Computed values

As measured, unstrained Ag3PS4 (Pmn21) has a volume of 21.32 Å³/atom (diffraction). At the r2SCAN level, Ag3PS4 (#31) (under biaxial strain of +2.4% in the (001) plane) shows a V/N of 21.8 Å^3/atom. At the PBEsol level, Ge5Si3C2 (#160) (under biaxial strain of +3% in the (0001) plane) shows a N(E) within ~0.2 eV of E_F of 0.099 states/eV per atom and a mean in-plane normal stress in the tension-positive convention of 4.893 GPa. According to PBEsol, Al2PAs (#160) ((0001)-plane biaxial strain: +1%, cell clamped out of plane) has an average nearest-neighbor distance ⟨d_NN⟩ of 2.406 Å, a shortest bond length from As to its first coordination sphere of 2.451 Å and a first-shell As bond distance (max.) of 2.466 Å. As measured, InGaO3 (β-Ga2O3 type, C2/m) at ambient pressure has a band gap of 3.3 eV (approximate). According to HSE06@PBE, indium gallium oxide (InGaO3) (#148) (under 16 GPa pressure) has a theoretical electronic band gap of 3.92 eV. According to r2SCAN, lead tin selenide (Pb5SnSe6) (#10) (under biaxial strain of +1.6% in the (010) plane) has a theoretical minimum vertical band gap of 0.369 eV. According to r2SCAN, lead zirconium titanium oxide (Pb3ZrTi2O9) (#6) (applied [100]–[010] shear of +3%) (remark: doubtful) has an electron effective mass m* of 1.08 mₑ. According to PBE+D3(BJ), tungsten molybdenum rhenium sulfide (WMo2ReS8) (#156) (under biaxial strain of -2% in the (0001) plane) has a magnetization M of 0.00 μB/atom. Experiment gives InSe (phase not stated) a density of 5.55 g/cm³. At the PBEsol level, indium selenide (InSe) (#194) shows a crystal density of 6.520 g/cm³, an average nearest-neighbor distance ⟨d_NN⟩ of 2.919 Å, an a-axis lattice constant of 3.973 Å, a length of lattice vector c of 7.219 Å and a shortest interatomic distance involving In of 2.919 Å. At the r2SCAN level, InCuO (Cmme) (remark: doubtful: the average over energy may be far from the value at the Fermi level itself, and can even change the other way) shows a N(E) within ~0.4 eV of E_F of 0.138 states/eV per atom. As measured, AlN (P63mc) has a band gap of 6.1 eV (direct). According to GW (G0W0@PBE), wurtzite AlN has a theoretical electronic band gap of 5.58 eV. At the PBEsol level, hafnium zirconium tungsten nitride (HfZr4WN6) (#6) shows a V/N of 11.4 Å^3/atom. Experimentally, Si2N2O (Cmc21) has a = 8.891, b = 5.478, c = 4.83 Å (diffraction, on the paper's own axes) and a density of 2.81 g/cm³ (orthorhombic, theoretical density). At the PBEsol level, Si2N2O (#36) shows an a-axis lattice constant of 8.931 Å, a cell length b of 5.521 Å, a length of lattice vector c of 4.868 Å, a crystal density of 2.773 g/cm³, an average nearest-neighbor distance ⟨d_NN⟩ of 1.671 Å and a shortest bond length from N to its first coordination sphere of 1.727 Å.